Calculated properties

[PBEsol] rock-salt tantalum carbide: volume = 11 Å³ per atom; vs lab value: volume 11.04 Å³/atom (diffraction)
[r2SCAN+U] VLiSiO₄ (Cmcm): volume = 10 Å³ per atom
[r2SCAN] NiB (nickel monoboride) (Cmcm): volume = 8 Å³ per atom; vs lab value: volume 8.02 Å³/atom (diffraction)
[r2SCAN] Au₂SrO₄ (I4₁/a): volume = 14 Å³ per atom; vs lab value: volume 13.88 Å³/atom (diffraction)
[r2SCAN+U+rVV10] W₃Bi₁₇O₃₄ (P1): volume = 16 Å³ per atom
[r2SCAN] Li2TeO4 (P4122): volume = 11 Å³ per atom; vs lab value: volume 10.82 Å³/atom (diffraction)
[HSE06] MgBe2P2 (P-3m1): volume = 14 Å³ per atom
[r2SCAN] Ti₄S (P2/c): volume = 17 Å³ per atom
[r2SCAN] FeMnB₂ (Pmc2₁): volume = 8 Å³ per atom
[r2SCAN] TiNb4Mo3 (Pmmm): volume = 17 Å³ per atom
[r2SCAN] phenacite-type germanium nitride: volume = 12 Å³ per atom
[r2SCAN+rVV10] zinc-blende ZnS: volume = 19 Å³ per atom; vs lab value: volume 19.78 Å³/atom (diffraction)